- PbFe2S3 in Cmcm: DFT (PBEsol) volume per atom 18 Å3/atom
- orthorhombic AsBGa2Sb2 in Imm2, orthorhombic: SevenNet-0 (machine-learned potential) (remark: doubtful: it relaxed to a cell whose proportions differ from the given one's by over 8%) volume per atom 23 Å3/atom
- monoclinic ordered W0.5Mo0.5Te2 in Pm, monoclinic: PBE+D3(BJ) volume per atom 24 Å3/atom
- CaAg in P4/mmm: PW91 volume per atom 26 Å3/atom; vs expt.: CaAg (Cmcm): volume 27.05 Å³/atom (diffraction)
- ZrRe2 in P63/mmc: PET-OMat-S (machine-learned potential) volume per atom 18 Å3/atom
- monoclinic Mg5S6SeTeZn3 in Cm, monoclinic: SevenNet-l3i5+D3(BJ) (machine-learned potential) volume per atom 23 Å3/atom
- rhombohedral InSbSeTe2 in R3m, rhombohedral: r2SCAN+D3(BJ) volume per atom 30 Å3/atom
- rhombohedral AlGaO3 in R-3, rhombohedral: SevenNet-l3i5 (machine-learned potential) volume per atom 9 Å3/atom